Cu3Zn3OS5 (space group P3m1), at 3 GPa | PBE+D3(BJ) | lattice constant a: 3.654 Å | lattice constant c: 17.03 Å | density: 4.747 g/cm³ | mean distance to the nearest neighbour: 2.132 Å | shortest distance from S to its first shell of neighbours: 1.659 Å | longest distance from S to its first shell of neighbours: 2.347 Å
ordered InP₀.₅As₀.₅ (space group P4̄m2, tetragonal), +1.2% biaxial strain in the (001) plane | DFT (PBEsol) | lattice constant a: 4.282 Å | lattice constant c: 5.901 Å | density: 5.148 g/cm³ | mean distance to the nearest neighbour: 2.587 Å | shortest distance from As to its first shell of neighbours: 2.629 Å | longest distance from As to its first shell of neighbours: 2.629 Å
SnGe₂S₃ (space group Cm, monoclinic) | DFT (r2SCAN) (remark: doubtful) | lattice constant a: 7.587 Å
TaRu intermetallic (space group P4/mmm, tetragonal), +2% biaxial strain in the (001) plane | DFT (PBE) | lattice constant a: 3.121 Å | lattice constant c: 3.335 Å | density: 14.42 g/cm³ | mean distance to the nearest neighbour: 2.766 Å | shortest distance from Ta to its first shell of neighbours: 2.766 Å | longest distance from Ta to its first shell of neighbours: 3.335 Å [experiment: unstrained TaRu (L1_0, P4/mmm): density = 14.83 g/cm³; unstrained TaRu (P4/mmm): a = 3.053, c = 3.389 Å (diffraction)]